| formula | symmetry | system | method | remark | result | experimental value |
|---|---|---|---|---|---|---|
| intermetallic SrPt4In | F-43m | - | GGA-PBEsol | - | density of electronic states g(E) within roughly 0.4 eV on either side of the Fermi level 0.410 states/eV per atom | - |
| (100)-oriented intermetallic Pd2Al surface | Pnma | 5.4 Å thick film | HSE | - | WF 4.31 eV | - |
| Mg2AgInSe4 (magnesium silver indium selenide) | I-42m | - | GGA-PBEsol | - | B0 50 GPa | - |
| HgZn5S5Se | P3m1 | P substituting for S (site 5 of 5), 1 in 20 | r2SCAN+D3(BJ) | - | ΔE_sub 2.60 eV | - |
| (100)-oriented intermetallic Sc2Cu2In surface | P4/mbm | 14.3 Å thick film | BEEF-vdW | doubtful: it includes the strain energy of another functional's geometry | surface energy per unit area 1.40 J m⁻² | - |
| delafossite AgInO2 | R-3m | P-for-In substitution, on 1 of 7 sublattice sites | HISS | - | calculated widest gap in the density of states around EF 1.886 eV; calculated energy gap between occupied and unoccupied states 0.000 eV | undoped AgInO2 (R-3m): optical gap 1.9 eV (optical onset) |
| AuCuSn2 | P3m1 | Sb substituting for Sn (site 1 of 8), 1 in 24 | GGA-PBEsol | - | density of electronic states g(E) within roughly 0.4 eV on either side of the Fermi level 0.349 states/eV per atom | - |
| CdGa2SiAs4 | I-42m | - | r²SCAN | - | electron effective mass m* 0.06 m0 | - |
| Nb6Mo5Rh | Immm | - | GGA-PBEsol | - | B0 234 GPa | - |
| SnTe2 | Pa-3 | (110) surface, 5.3 Å film | HSE | doubtful: this k-mesh is coarse for a metal | electron affinity 3.72 eV | - |
| tetragonal SrHfO3 | I4/mcm | Cd substituting for Hf, 1 in 6 | GGA-PBEsol | doubtful: the moment doesn't fit the electron count, so bands are partly filled on this k-mesh | calculated widest gap in the density of states around EF 3.937 eV; calculated energy gap between occupied and unoccupied states 0.000 eV | undoped SrHfO3 (cubic perovskite, Pm-3m): band gap 6.1 eV |
| ZrSSe | P63mc | Cl-for-S substitution, on 1 of 8 sublattice sites | PET-OMat-S+D3(BJ) (machine-learned potential) | - | ΔE_sub -0.52 eV | - |
| PrCo2Si2 (praseodymium cobalt silicide) | I4/mmm | neutral Co vacancy defect, periodic cell with 25 atoms | GGA-PBEsol | - | mean radial shift ⟨Δr⟩ of the defect's first neighbours (negative if inward) -0.256 angstrom; max. displacement of host atoms 0.264 angstrom | - |
| intermetallic ScCu3Ag2 | R3m | - | MS-PBEl | doubtful: it includes the strain energy of another functional's geometry | E_f -0.18 eV atom⁻¹ | - |
| intermetallic HfZr4In | P2/m | - | GGA-PBEsol | - | B0 104 GPa | - |
| (110)-oriented intermetallic W5Mo3 surface | P4/mmm | 8.9 Å thick film | HSE12s | doubtful | density of electronic states g(E) within roughly 0.2 eV on either side of the Fermi level 0.657 states/eV per atom | - |